{"compound": "InSe2Tl", "space_group": "P6_3/mmc", "method": "HSE06", "calculated minimum direct band gap [eV]": 1.25, "calculated energy gap including spin-orbit interaction [eV]": 0.20, "measured": "InSe2Tl (I4/mcm): band gap = 1.12 eV (thermal gap from electrical transport); InSe2Tl (TlSe type, I4/mcm): smallest direct gap = 1.36 eV (single crystal, forbidden direct transition, extrapolated to zero pressure, optical absorption)"}
{"compound": "Bi2Cu4O5", "space_group": "C2", "method": "HSE06", "calculated minimum direct band gap [eV]": 1.67}
{"compound": "zinc-blende PoZn", "method": "HSE06", "calculated minimum direct band gap [eV]": 0.54}
{"compound": "Cs2Cu4S12Te3", "space_group": "R3", "method": "r²SCAN+rVV10", "calculated minimum direct band gap [eV]": 1.42}